Simulation summary

Formula & Space group & Case & experiment & Functional & Remark & Highest phonon wavenumber at q = 0 (without LO–TO splitting) [cm⁻¹] \\
\hline
HgZnS2 & R3m & - & - & DFT-LDA & without LO-TO splitting & 336 \\
Y$_2$HfGeO$_7$ & Cm & +0.8% uniaxial strain along [010] & - & GGA-PBEsol & without LO-TO splitting & 889 \\
BaHf$_2$O$_6$Sr & P4/mmm, #123 & - & - & GGA-PBEsol & without LO-TO splitting & 783 \\
NaSrTa2O6 & Cmmm & - & - & MACE-MPA-0 (machine-learned potential) & without LO-TO splitting & 685 \\
zincblende InSb & F$\bar{4}$3m & -2% uniaxial strain along [001] & unstrained InSb (zincblende, F-43m): highest zone-centre phonon 179.6 cm⁻¹ (300 K, polarized micro-Raman) & optB88-vdW & without LO-TO splitting & 171 \\
TiMoB3 & Cmcm & - & - & SevenNet-0 (machine-learned potential) & without LO-TO splitting & 784 \\
CoAl$_2$O$_4$ spinel & - & - & highest zone-centre phonon 751 cm⁻¹ (powder, Raman) & GGA-PBEsol & without LO-TO splitting & 752 \\
alpha-Ti & P6$_3$/mmc & +2.25% uniaxial strain along [0001] & - & GGA-PBE & without LO-TO splitting & 171 \\